Computed values

We ran PBE on orthorhombic Cs₃NaPb₄ [Cmcm, #63] and found that its V/N is 46.9 A^3/atom. When it is measured, the volume is 43.46 Å³/atom (diffraction).

When Ag2V3SeS6 [P-62m] is calculated with r2SCAN, the V/N is 17.2 A^3/atom.

When Na3Fe2N4 [Pnma] is calculated with r2SCAN, the V/N is 13.2 A^3/atom.

When TaNbS2Br2 [Cm] is calculated with optB86b-vdW, the V/N is 22.1 A^3/atom.

When orthorhombic ScSnSe₂Br [Pnma, #62] is calculated with PBE, the V/N is 29.8 A^3/atom.

We ran r2SCAN+rVV10 on hexagonal boron nitride [P6₃/mmc, #194] and found that its V/N is 9.5 A^3/atom. In experiments on BN (P63/mmc), the volume is 9.04 Å³/atom (diffraction).

We ran r2SCAN on orthorhombic Cs₄CuNiS₄ [I222, #23] and found that its V/N is 31.3 A^3/atom.

We ran r2SCAN on orthorhombic YAlC [Cmcm, #63] and found that its V/N is 17.9 A^3/atom.

When trigonal LuCuZn₃Te₅ [P3m1, #156] is calculated with r2SCAN, the V/N is 28.1 A^3/atom.

We ran r2SCAN on rhombohedral Zr₂Fe₃Ni [R3̄m, #166] and found that its V/N is 14.5 A^3/atom.

We ran r2SCAN on Ti9Be8Si4Te3 [P-62m] and found that its V/N is 14.4 A^3/atom.

When hexagonal Cs₃Ag₄Te₃Cl [P6̄m2, #187] is calculated with r2SCAN, the V/N is 39.7 A^3/atom.

When BaCaP2S6 [Pc] is calculated with PBE, the V/N is 25.0 A^3/atom.

When monoclinic Li₄NiFe₃O₈ [C2, #5] is calculated with r2SCAN, the V/N is 8.7 A^3/atom.

When Th3SbN3F3 [R3m] is calculated with r2SCAN+rVV10, the V/N is 18.2 A^3/atom.

When hexagonal Pd₂TlSb [P6̄m2, #187] is calculated with LDA, the V/N is 19.8 A^3/atom.

When hexagonal NdCuSi [P6₃/mmc, #194] is calculated with PBE, the V/N is 20.4 A^3/atom. Experimentally, it has a volume of 20.01 Å³/atom (diffraction).

When trigonal Hf₃Co₄Cu₂Al₃ [P3m1, #156] is calculated with r2SCAN, the V/N is 14.1 A^3/atom.

We ran r2SCAN+D3 on monoclinic TeSe₂ [C2, #5] and found that its V/N is 29.0 A^3/atom.

When monoclinic LiYAs₂ [P2₁/m, #11] (no spin) is calculated with r2SCAN, the V/N is 19.8 A^3/atom.

When monoclinic lithium metagermanate [P2₁/c, #14] is calculated with r2SCAN, the V/N is 10.7 A^3/atom. Experiment gives Li2GeO3 (Cmc21) a volume of 10.66 Å³/atom (diffraction).

When orthorhombic potassium dititanate [Fdd2, #43] is calculated with r2SCAN+U, the V/N is 18.8 A^3/atom.

We ran r2SCAN on rhombohedral La₃Cu₂S₂ [R3̄m, #166] and found that its V/N is 23.8 A^3/atom.

We ran r2SCAN+rVV10 on tetragonal CaTiFe₃P₃ [P4/nmm, #129] (no spin) and found that its V/N is 13.5 A^3/atom.

When tetragonal Na₂Tl₂Pb [P4₁2₁2, #92] is calculated with r2SCAN, the V/N is 29.9 A^3/atom.

We ran r2SCAN+rVV10 on tetragonal potassium yttrium tetrafluoride [I4₁/amd, #141] and found that its V/N is 14.8 A^3/atom. When KYF4 (P32) is measured, the volume is 15.83 Å³/atom (293 K, diffraction).

We ran r2SCAN+U on monoclinic NaFeRhO₄ [Pc, #7] and found that its V/N is 12.6 A^3/atom.

When tetragonal cesium tetraperoxotantalate [I4̄2m, #121] is calculated with r2SCAN, the V/N is 19.1 A^3/atom.

We ran r2SCAN on triclinic Cs₂Zn₃N₂S [P1, #1] and found that its V/N is 25.6 A^3/atom.

We ran r2SCAN on ScAuIn [P-62m] and found that its V/N is 20.4 A^3/atom.

When tetragonal MgFeSn₄ [I422, #97] is calculated with PBEsol, the V/N is 21.0 A^3/atom.

When CdNiF4 [P-421m] is calculated with r2SCAN+U, the V/N is 13.1 A^3/atom.